- Cr3B4 in Immm, +1.5% biaxial strain in the (100) plane: DFT-PBEsol volume 8.0 Å³/atom; vs experiment: unstrained Cr3B4 (Immm): volume = 8.20 Å³/atom (diffraction)